First-principles data

a CoLaSi(100) slab [P4/nmm, no. 129] (6.0 Å slab) was studied in DFT-PBEsol, where its specific surface energy equals 1.4 J m-2.
Within HSEsol, the (100) surface of HfTiO4 [I-4m2] (7.7 Å film) is found to have an electron affinity χ of 3.2 eV.
Within CHGNet 0.3.0 (machine-learned potential), 4H-SiC is found to have a volume of 10 Å^3/atom. Measurements on SiC (51-layer polytype, R3m) find a volume of 10.34 Å³/atom (diffraction).
Within r2SCAN+D3(BJ), Sn$_3$SSe$_5$ [P31m, no. 157] is found to have an electron effective mass of 0.35 m_e.
Ga$_2$AlIn$_3$N$_6$ [P31m, no. 157] was studied in DFT (LDA), where its highest zone-center phonon frequency of the computed cell equals 712.5 cm⁻¹ and its ΔE$_{mix}$ vs. P3m1 InAlN$_2$ and P3m1 InGaN$_2$ equals -0.554 meV/atom.
A neutral O interstitial in Fe2Se3O9 [P63/m] (28-atom cell) was studied in BLYP (remark: not the ground state), where its total spin moment m$_s$ of the cell equals 20 Bohr magnetons and its maximum local spin moment equals 3.918 Bohr magnetons.
Within DFT-PBE, O substituting for P in B$_4$P$_3$N [P$\bar{4}$3m, no. 215] (1 out of 12) is found to have a total spin moment m$_s$ of the cell of 0.969 Bohr magnetons and a maximum local spin moment of 0.266 Bohr magnetons.
Within DFT-PBE, SnAg$_6$Sb [Pmm2, no. 25] is found to have a density of states within about 0.4 eV of the Fermi energy of 0.273 states/eV per atom.
A neutral Ba vacancy in Ba2TiPbO6 [Fm-3m] (30-atom cell) was studied in DFT-PBEsol (remark: doubtful: the moment doesn't fit the electron count, so bands are partly filled on this k-mesh), where its total spin moment m$_s$ of the cell equals 1.847 Bohr magnetons and its maximum local spin moment equals 0.122 Bohr magnetons.
W2HfMoS4Se4 [Pm] was studied in PBE+D3(BJ), where its heat of formation equals -0.9 eV/atom.
Within DFT (r2SCAN), a neutral P vacancy (next to 1 Al and 3 Ga) in GaAlP2 [P3m1] (36-atom cell, from the pure elements) (remark: doubtful) is found to have a formation energy E$_f$ of 4.0 eV.
a hexagonal close-packed Al(10$\bar{1}$0) slab (14.8 Å slab) was studied in MS2, where its E$_{vac}$ − E$_F$ equals 4.2 eV. When Al (fcc, Fm-3m) is measured, the work function is 4.08 eV.
The (11-20) surface of BAlAsSb [R3m] (3.9 Å film) was studied in DFT-PBE, where its specific surface energy equals 0.6 J m-2.
Within DFT-PBEsol, a ZnPd$_3$(0001) slab [P6$_3$/mmc, no. 194] (4.5 Å slab) is found to have a density of states within about 0.2 eV of the Fermi energy of 1.049 states/eV per atom.
Within DFT-PBE, a CuLaOS(11$\bar{2}$0) slab [P$\bar{6}$m2, no. 187] (6.0 Å slab) is found to have a specific surface energy of 0.3 J m-2.
Within DFT-PBE, a neutral Ti vacancy in TiTaSi4 [F222] (36-atom cell) is found to have a density of states within about 0.4 eV of the Fermi energy of 0.303 states/eV per atom.
Within DFT-PBE, YSc3AlN5 [Imm2] (remark: doubtful: the gap is so narrow that the bands may be inverted) is found to have an electron effective mass of 0.27 m_e.
rutile VO$_2$ was studied in PBE+rVV10L, where its density of states within about 0.4 eV of the Fermi energy equals 0.523 states/eV per atom, its spin polarization near the Fermi level equals 78.61 % and its maximum local spin moment equals 1.027 Bohr magnetons.
Within HSE06@PBE, an InRbBr$_4$(010) slab [P2$_1$/c, no. 14] (3.6 Å slab) is found to have a calculated minimum vertical band gap of 3.672 eV.
A sheet of AlPS3 was studied in DFT-PBEsol, where its average nearest-neighbour interatomic distance equals 2.241 Å, its z$_{max}$ − z$_{min}$ of the atomic positions equals 2.891 Å, its lattice parameter a equals 6.045 Å and its mean nearest-neighbour (NN) distance of aluminum for a coordination number of 6 equals 2.419 Å.
Within DFT-PBEsol, Ba substituting for La in Cu$_2$YLaSb$_4$ [P4mm, no. 99] (1 out of 4) is found to have a density of states within about 0.4 eV of the Fermi energy of 0.316 states/eV per atom.
A neutral N monovacancy in Ti$_3$CN$_2$ [P$\bar{3}$m1, no. 164] (24-atom cell, μ$_i$ = μ$_i$(pure element)) was studied in r2SCAN+D3(BJ), where its formation energy E$_f$ equals 3.3 eV.
Within DFT (LDA), a V$_3$B$_2$(100) slab [P4/mbm, no. 127] (8.6 Å slab) (remark: doubtful: it includes the strain energy of another functional's geometry) is found to have a specific surface energy of 4.5 J m-2.
A two-dimensional crystal of Ge$_2$CO$_2$ [I$\bar{4}$m2, no. 119] (1-layer-thick film) was studied in PBE0@PBE, where its IP equals 8.8 eV.